crystal	space group	case	theory	remark	atomic volume [Å³ per atom]	expt.
LiPtIn2	Fm-3m	-	PBEsol	-	17.2	-
S1 Se1	P1, No. 1	P1 order with 33% unlike pairs	PBEsol+D3	-	22.2	-
Al1 Co2 Fe1	Cmmm, No. 65	-	PBEsol	-	11.2	-
Al1 Ir1 Ru1 Ti1	P4mm, No. 99	+1% uniaxial strain along [110]	PBEsol	-	13.9	-
ordered ZnS₀.₅Se₀.₅	P3m1, No. 156	-	PBE	-	21.9	-
O6 Pb1 Sr1 Ti2	P4/mmm, No. 123	at 12 GPa	PBEsol	-	11.3	-
C4 Ge4 Si5 Zr3	Pm, No. 6	-	PBEsol	-	14.9	-
Fe4 N1	Pm3̄m, No. 221	-	PBE	doubtful	11.0	Fe4 N1 (P-43m): volume 10.89 Å³/atom (diffraction)
fcc Nb	-	-	PET-OMat-S (machine-learned potential)	-	18.9	Nb (Im-3m): volume 18.07 Å³/atom (diffraction)
Na3As-type Rb₃Sb	-	-	MACE-MPA-0 (machine-learned potential)	-	50.2	-
W2Se3Te	P-3m1	P-3m1 order with 24% unlike pairs	PBE+D3(BJ)	-	20.9	-
PbSe2O5	P21/c	-	PBEsol	-	15.4	volume 15.58 Å³/atom (295 K, diffraction)
Hf1 O4 Sn1	P4̄2₁m, No. 113	-	LAK	-	12.5	-
Ba1 Ir1 O4 Sr1	I4mm, No. 107	-2% biaxial strain in the (001) plane	SevenNet-0 (machine-learned potential)	-	14.8	-
Au1 Ni1 Pd1 Sn1	P3m1, No. 156	+2.4% biaxial strain in the (11-20) plane	PBE	-	18.8	-
Li2NiTiS4	P2/m	-	PBE	doubtful	16.0	-